crystal & symmetry & system & method & remark & electron affinity [eV] & measured \\
\hline
Ta2O5 & Pmmn, no. 59 & (010) face, slab thickness = 19.7 Å & PBE0@PBE & - & 3.7 & Ta2O5 (phase not stated): electron affinity 3.3 eV \\
MgCdAsCl & P3m1, no. 156 & (11-20) face, slab thickness = 8.8 Å & PBEsol & doubtful: the cells may differ in a second way, such as a distortion that only some of them made, so their differences needn't come from the stated change & 5.0 & - \\
PbI2 & P42/mnm & (001) surface, 9.5 Å film & HSE06@PBE & - & 3.6 & - \\
ordered InTe0.5Se0.5 & R3m, no. 160 & sheet, thickness of 2 layers & PBEsol+D3 & doubtful & 4.4 & - \\
NaYO2 & R-3m, no. 166 & (11-20) face, slab thickness = 3.4 Å & PBE & - & 1.7 & - \\
ordered In0.4Ga0.6As & R3m, no. 160 & (11-20) face, slab thickness = 6.3 Å & PBE & - & 4.5 & - \\
ordered W0.5Mo0.5Te2 & C2/m, no. 12 & sheet, 1L & rev-vdW-DF2 & - & 3.9 & - \\
wurtzite GaN & P63mc, no. 186 & (10-10) face, slab thickness = 5.6 Å & RPBE+D3 & - & 3.7 & electron affinity 4.06 eV ((10-10) face, scanning tunnelling spectroscopy in vacuum) \\